Simulation summary

Co3Sb4Ta2 [P63/mmc, No. 194] | DFT-PBE | lattice constant a 8.772 Å | lattice constant c 5.435 Å
ordered Sn0.5Si0.5O2 [I41md, No. 109] | DFT (LDA) (remark: doubtful) | calculated smallest direct gap 2.616 eV
Br3CsV [P63/mmc, No. 194], +4.5% biaxial strain in the (10-10) plane | SevenNet-l3i5 (machine-learned potential) (remark: not the ground state) | volume 36 Å³ per atom; vs experiment: unstrained Br3CsV (P63/mmc): volume = 31.36 Å³/atom (diffraction)
ordered In0.75Ga0.25N [Cm, No. 8], Cm order with 46% unlike pairs | DFT-PBEsol (remark: doubtful: it relaxed to a cell whose proportions differ from the given one's by over 8%) | volume 14 Å³ per atom
MoSTe [R3m, No. 160], +3% biaxial strain in the (0001) plane, other dimensions held | PBE+D3(BJ) | energy relative to the unstrained cell 22.80 meV/atom | mean in-plane stress, positive in tension 5.865 GPa
ordered SnS1.5Se0.5 [Pmc21, No. 26], -1.2% uniaxial strain along [010] | DFT (LDA) | calculated band gap 0.5 eV
Ge2Si3 [C2/m] | RPBE | calculated smallest direct gap 0.870 eV
AgBaGeLiSe4 [I-4, No. 82], +1% uniaxial strain along [001] | DFT-r2SCAN (remark: without LO-TO splitting) | highest zone-center phonon 314 cm⁻¹
ordered Hf0.75Zr0.25O2 [P-42m, No. 111], -0.5% uniaxial strain along [001] | DFT-PBE | electron effective mass 0.90 electron masses
HfO6SiZn2 [P21/c, No. 14] | SevenNet-0 (machine-learned potential) | volume 10 Å³ per atom
PbRu3O8 [C2/m] | DFT-PBE | formation energy -0.9 eV per atom
ordered Sn0.5Ge0.5S0.5Se0.5, atomically thin sheet, +2% uniaxial strain along a shortest lattice vector | HSE06@PBE | electron affinity 3.4 eV
AlGa2N3 [P3m1, No. 156], +0.8% uniaxial strain along [0001] | SevenNet-0 (machine-learned potential) | energy relative to the unstrained cell 0.741 meV/atom | uniaxial stress, positive in tension 2.612 GPa
Al2CaO6Zr [R32, No. 155], at 3 GPa | DFT-PBEsol | volume 10 Å³ per atom
TaW [Cmmm, No. 65] | rev-vdW-DF2 | calculated band gap 0.0 eV
CuAsBr4 [C2/m], at 1.5 GPa | DFT (LDA) | calculated band gap 0.2 eV
Fe5Si3 [P63/mcm] | PET-OMat-S (machine-learned potential) | volume 11 Å³ per atom; vs experiment: volume = 11.58 Å³/atom (diffraction)
Mg14NaNb [P-6m2, No. 187], -1.5% biaxial strain in the (11-20) plane | PET-OMAD-S (machine-learned potential) | volume 22 Å³ per atom
Mg4SSe2Te [Pm] | PET-OMat-S+D3(BJ) (machine-learned potential) | lowest optical phonon at the zone centre (negative if imaginary) 44.84 cm⁻¹
GaMn3N [Pm-3m, No. 221], +0.8% biaxial strain in the (001) plane | DFT-PBEsol | density 7.884 g/cm³ | mean distance to the nearest neighbour 2.021 Å | shortest distance from N to its first shell of neighbours 1.855 Å | longest distance from N to its first shell of neighbours 1.878 Å | strain normal to the (001) plane -0.407 %
SnSi2 [Fm-3m] | DFT-PBE | volume 23 Å³ per atom
GeSiN2O [P21], +3% biaxial strain in the (100) plane, other dimensions held | HSE06@PBE | calculated smallest direct gap 4.519 eV
Co3FeMnPd3 [Pmmm, No. 47], +4.5% shear strain between [100] and [001] | PW91 | magnetic moment 1.4 μB per atom
ordered Ge0.2Si0.8C [R3m, No. 160] | rev-vdW-DF2 | volume 11 Å³ per atom
3R-MoSe2 [R3m, No. 160], +1.5% biaxial strain in the (0001) plane | PBE+D3(BJ) | lattice constant a 3.333 Å | lattice constant c 18.81 Å | density 6.990 g/cm³ | mean distance to the nearest neighbour 2.538 Å | shortest distance from Se to its first shell of neighbours 2.537 Å | longest distance from Se to its first shell of neighbours 2.539 Å; vs experiment: unstrained MoSe2 (3R, R3m): a = 3.292, c = 19.392 Å; unstrained MoSe2 (hexagonal, P63/mmc): density = 6.9 g/cm³ (298 K)
alpha-SnO [P4/nmm] | optB88-vdW | volume 19 Å³ per atom; vs experiment: volume = 17.46 Å³/atom (diffraction)
ordered In0.5Ga0.25Al0.25N [P3m1, No. 156], P3m1 order with 10% unlike pairs | DFT-PBEsol | density 6.034 g/cm³ | mean distance to the nearest neighbour 1.990 Å | lattice constant a 3.332 Å | lattice constant c 21.89 Å
O6PbSrTi2 [P4/mmm, No. 123], -1.2% biaxial strain in the (001) plane | DFT-HSE06 | calculated smallest direct gap 3.301 eV
spinel Ga2MnO4, +3% uniaxial strain along [110], other dimensions held | DFT-PBEsol | electron effective mass 0.25 electron masses
ordered In0.375Ga0.625Te0.375Se0.625 [P3m1, No. 156], +1.5% biaxial strain in the (0001) plane | PET-OMat-S+D3(BJ) (machine-learned potential) | volume 29 Å³ per atom
Mn3Sn2Ti3 [P-6m2, No. 187] | DFT-PBE | lattice constant a 5.763 Å | lattice constant c 4.459 Å | density 7.068 g/cm³ | mean distance to the nearest neighbour 2.701 Å
Li2Na2OSe [R3m, No. 160], on the lattice of Na2Li2OTe | HSE06@PBE | calculated smallest direct gap 2.302 eV